DFT results

crystal; space group; system; functional; remark; result; measured
Ga3AlN2P2; Cm; -0.8% uniaxial strain along [010]; DFT (PBEsol); -; "density of states within about 0.2 eV of the Fermi level 0.041 states/eV per atom; energy relative to the unstrained cell 0.603 meV/atom; uniaxial stress, positive in tension -1.465 GPa"; -
ClNNa₂; P-6m2; -; SCAN; -; density of states within about 0.2 eV of the Fermi level 0.281 states/eV per atom; -
Zr4CoHg; I422; -; r2SCAN+rVV10; -; density of states within about 0.2 eV of the Fermi level 1.155 states/eV per atom; -
BiFePbSr; I4/mmm; -; DFT (PBEsol); -; "density of states within about 0.2 eV of the Fermi level 1.067 states/eV per atom; largest spin moment on one atom 2.238 μB"; -
CHf₂In MAX phase; -; -; DFT (PBE); -; density of states within about 0.2 eV of the Fermi level 0.244 states/eV per atom; -
VWMoS6; -; sheet, on the lattice of NbWMoS6; DFT-LDA; -; density of states within about 0.2 eV of the Fermi level 0.366 states/eV per atom; -
FeCoB2; Pmn21; +2% biaxial strain in the (001) plane; DFT (PBEsol); -; "density of states within about 0.2 eV of the Fermi level 0.633 states/eV per atom; spin polarisation near the Fermi level -67.93 %; largest spin moment on one atom 1.175 μB; energy relative to the unstrained cell 9.062 meV/atom; mean in-plane stress, positive in tension 9.911 GPa"; -
Al₂Si₂Sr; P-3m1; -; RPBE; -; density of states within about 0.2 eV of the Fermi level 0.122 states/eV per atom; -
AlCuO₆Sn₂; R3; -; DFT (PBEsol); doubtful; density of states within about 0.2 eV of the Fermi level 0.142 states/eV per atom; -
C54-Si₂Ti; -; -; PW91; -; density of states within about 0.2 eV of the Fermi level 0.361 states/eV per atom; -
NiAs-type PdSb; -; P = 1 GPa; DFT (PBEsol); -; "density of states within about 0.2 eV of the Fermi level 0.457 states/eV per atom; mean Fermi velocity 7.588 10⁵ m/s; Drude plasma energy (mean over directions) 6.763 eV; Drude plasma energy (in the basal plane) 6.821 eV; Drude plasma energy (along c) 6.647 eV; resistivity times mean free path, ρλ (mean over directions) 10.24 10⁻¹⁶ Ω m²"; -
TaNbN; Cm; -; DFT (PBEsol); -; density of states within about 0.2 eV of the Fermi level 0.365 states/eV per atom; -
Ge₂SSe₃; P3m1; -; PBE+D3(BJ); -; density of states within about 0.2 eV of the Fermi level 0.215 states/eV per atom; -
MnP-type NiSi; Pnma; (001) plane strained biaxially by -1%; DFT-LDA; -; "density of states within about 0.2 eV of the Fermi level 0.265 states/eV per atom; mean in-plane stress, positive in tension -3.581 GPa"; -
LuNi2B2C; I4/mmm; -1% biaxial strain in the (110) plane; DFT (PBE); -; "density of states within about 0.2 eV of the Fermi level 0.482 states/eV per atom; energy relative to the unstrained cell 2.627 meV/atom; mean in-plane stress, positive in tension -4.039 GPa"; -
AlCu₂Se₂; I4/mmm; -; PW91; -; density of states within about 0.2 eV of the Fermi level 0.437 states/eV per atom; -
ZrMoCN; R3m; -; DFT (PBE); -; "density of states within about 0.2 eV of the Fermi level 0.384 states/eV per atom; mean Fermi velocity 4.852 10⁵ m/s"; -
Si₂WZr; P-6m2; -; WC; -; "density of states within about 0.2 eV of the Fermi level 0.775 states/eV per atom; mean Fermi velocity 3.957 10⁵ m/s"; -
Cu₃Ni₃Sn₂; Pm; +3% equibiaxial strain in (001), other strain components zero; DFT (PBEsol); -; density of states within about 0.2 eV of the Fermi level 0.575 states/eV per atom; -
CoGe₃Hf₃Pd₂; Amm2; -; r2SCAN meta-GGA; -; density of states within about 0.2 eV of the Fermi level 0.549 states/eV per atom; -
Ni; -; -; DFT (PBE); -; "density of states within about 0.2 eV of the Fermi level 1.577 states/eV per atom; mean Fermi velocity 2.961 10⁵ m/s; spin polarisation near the Fermi level -78.43 %; largest spin moment on one atom 0.682 μB; shear modulus (Hill average) 96.43 GPa; Young's modulus (Hill average) 249.0 GPa"; ordered moment 0.6 μB (for Ni, reduced to saturation at 0 K), shear modulus 75 GPa (fcc), Young's modulus 207 GPa (bulk)
C₃PbSi₃Sn; P3m1; lattice fixed to that of GeSi₃C₃Sn; DFT (PBEsol); -; density of states within about 0.2 eV of the Fermi level 0.384 states/eV per atom; -
Co₄HfSi₄Ta; Cmmm; -; DFT (PBEsol); -; density of states within about 0.2 eV of the Fermi level 0.486 states/eV per atom; -
CoFe; R-3m; P = 7.5 GPa; PBE+D2; -; "density of states within about 0.2 eV of the Fermi level 1.082 states/eV per atom; mean Fermi velocity 2.957 10⁵ m/s; spin polarisation near the Fermi level -56.48 %; largest spin moment on one atom 2.435 μB"; Fe0.5Co0.5 (alloy) at ambient pressure: ordered moment 2.9 μB (for Fe, neutron diffraction)